Bi4Fe2O9 in Pc by r2SCAN+U -> largest atomic magnetic moment 3.80 Bohr magnetons, net magnetization 0.00 T, energy gain of the FM state over the most stable alternative spin configuration -59 meV per magnetic atom
CePtAl in Imm2 by r2SCAN -> volume 21.1 Å³ per atom [experimental value: CePtAl (Pnma): volume 20.89 Å³/atom (diffraction)]
Cu2RuTe3 in Cmc21 by r2SCAN+rVV10 -> net spin moment 0.00 μB per atom
ScCr2As2 in P4/nmm by r2SCAN+rVV10 -> crystallographic density Dx 5.72 g/cc, formation energy ΔEcp relative to the most competing phases 54 meV/atom, E_coh 4.32 eV atom⁻¹, DOS at EF 0.33 per eV per atom
N2OTi2 in P1 by HSE06 -> E_form -2.02 eV atom⁻¹
MnSc2Se4 in Fd-3m by r2SCAN+rVV10 -> E_form -1.67 eV atom⁻¹
MgO6Sn2V in R-3 by r2SCAN+U -> rigidity modulus 81 GPa, Young modulus 208 GPa
ordered Mg0.75Zn0.25O(001) slab in I4/mmm by r2SCAN -> specific surface energy 1.02 J m⁻²
Al3CO2 in P3 by r2SCAN+rVV10 (remark: the magnetic order is undecided) -> net spin moment 0.02 μB per atom
GeMnN3Zr in P-1 by r2SCAN -> E_form -0.85 eV atom⁻¹
AlCs2F6Li in Fm-3m by r2SCAN -> volume 15.3 Å³ per atom
Fe3Sc2Si3 in Cmcm by r2SCAN -> E_form -0.36 eV atom⁻¹
Pb2PoS in R-3m by r2SCAN+rVV10 -> E_form -0.43 eV atom⁻¹
HfO5Ti2 in Cmcm by HSE06 -> net spin moment 0.00 μB per atom
MgTe (magnesium telluride) in F-43m, (211) face by r2SCAN -> specific surface energy 0.54 J m⁻²
CoCrErSi2(110) slab in Cmme by r2SCAN -> specific surface energy 1.79 J m⁻²